Computed values

Compound & Space group & Case & experiment & Theory & Remark & Result \\
\hline
Zr2N & I41/amd & (001) surface, 9.5 Å film & - & hybrid DFT (HSE06) & - & work function 3.3 eV \\
WCl3Br & Immm, no. 71 & neutral Cl-on-Br antisite, 30-atom cell, from the pure elements & - & PET-OMat-S+D3(BJ) (machine-learned potential) & - & defect formation energy -0.4 eV \\
ScPdAuZn & F-43m & (110) surface, 9.0 Å film & - & hybrid DFT (HSE06) & - & calculated band gap 0.0 eV \\
Rb2NaRuF6 & Fm-3m & (110) surface, 12.0 Å film & - & BEEF-vdW & - & density of states within about 0.2 eV of the Fermi level 0.561 states/eV per atom; spin polarisation near the Fermi level -99.49 %; largest spin moment on one atom 0.889 μB \\
Pd6Al5 intermetallic & Immm, no. 71 & (001) slab, 6.4 Å film & - & DFT (r2SCAN) & - & mean distance to the nearest neighbour 2.560 Å; distance between the film's outermost nuclei 4.425 Å; shortest distance between two atoms 2.497 Å \\
MnNi2 & - & (001) film, about 11 Å thick ({100} on the underlying cubic axes), with Fe for the outermost Mn & - & BEEF-vdW & - & work function 4.9 eV \\
TaTcIrAl & F-43m & (110) surface, 10.9 Å film & - & HSE12s & doubtful: it includes the strain energy of another functional's geometry & surface energy 3.2 J/m² \\
K2AcLaS4 (potassium actinium lanthanum sulfide) & P2/m, no. 10 & Ba-on-La substitution, 1 in 4 & - & hybrid DFT (HSE06) & - & calculated widest gap near the Fermi level 3.433 eV; calculated gap between filled and empty levels 0.102 eV; largest spin moment on one atom 0.176 μB \\
Ti2Pt2GaSb & I-42d & - & - & DFT (r2SCAN) & - & calculated band gap 0.9 eV \\
HfZr2TiSe8 & P3m1 & Te substituting for Se (site 7 of 8), 1 in 32 & - & rVV10 & - & density of states within about 0.4 eV of the Fermi level 0.248 states/eV per atom \\
PbSn2Se2Te & P3m1 & Sb substituting for Sn (next to 3 Se and 3 Te), 1 in 8 & - & AM05 & - & calculated gap between filled and empty levels 0.000 eV \\
orthorhombic SiP2 & Pnma & Se substituting for P (site 1 of 4), 1 in 32 & undoped SiP2 (Pnma): optical gap 2.06 eV (5.5 K, A-exciton photoluminescence) & r2SCAN+rVV10 & - & calculated widest gap near the Fermi level 1.238 eV; calculated gap between filled and empty levels 0.000 eV \\
W3VS7Se & Pm & neutral S vacancy (site 1 of 7), 24-atom cell, from the pure elements & - & DFT (LDA) & doubtful: it includes the strain energy of another functional's geometry & defect formation energy 3.5 eV \\
LaCoPO (lanthanum cobalt oxyphosphide) & - & film, in (100) orientation,, about 10 Å thick, with Nd for the outermost La & - & DFT (PBEsol) & - & mean distance to the nearest neighbour 2.188 Å; height between the outermost atoms 8.094 Å; distance from a replaced site to the nearest atom of the rest of the film 2.213 Å \\
CsNaPH & P3m1, no. 156 & Ca-on-Na substitution, 1 in 9 & - & DFT (r2SCAN) & - & calculated widest gap near the Fermi level 0.973 eV; calculated gap between filled and empty levels 0.058 eV \\
La3Cu intermetallic & P4/mmm, no. 123 & - & - & hybrid DFT (HSE06) & - & density of states within about 0.2 eV of the Fermi level 1.159 states/eV per atom; mean Fermi velocity 3.976 10⁵ m/s \\
SrMnRhGe2 (strontium manganese rhodium germanide) & - & film, in (100) orientation,, about 8 Å thick, with Ti for the outermost Mn & - & PBEsol+DMFT & - & largest lasting moment of a d shell in the paramagnet 3.127 μB; largest instantaneous moment of a d shell 3.363 μB \\
α-copper(I) tetrabromoaluminate & P-42c, no. 112 & - & - & DFT (PBEsol) & - & energy of formation -1.0 eV per atom \\
Ti2CrIr intermetallic & Fm-3m, no. 225 & (110) slab, 6.4 Å film & - & r2SCAN+rVV10 & - & work function 4.6 eV \\
HfVS2Se2 & C2/m, no. 12 & - & - & MVS & - & density of states within about 0.2 eV of the Fermi level 0.469 states/eV per atom; spin polarisation near the Fermi level 90.46 %; largest spin moment on one atom 1.292 μB \\
YSc2S3 (yttrium scandium sulfide) & P-3m1, no. 164 & (10-10) slab, 12.9 Å film & - & DFT (PBEsol) & - & density of states within about 0.2 eV of the Fermi level 0.562 states/eV per atom \\
Fe2CoPt2Ni intermetallic & P4mm, no. 99 & (110) slab, 3.7 Å film & - & DFT (r2SCAN) & - & net moment 1.7 μB per atom \\
Sc5Si2Te2 & - & film, in (001) orientation,, about 11 Å thick (on the ordered crystal's own axes), with Y for the outermost Sc & - & hybrid DFT (HSE06) & - & density of states within about 0.2 eV of the Fermi level 0.615 states/eV per atom \\
YZr5Ti6Ir6 intermetallic & P-1, no. 2 & close pair & - & r2SCAN+D3(BJ) & - & density of states within about 0.4 eV of the Fermi level 0.736 states/eV per atom \\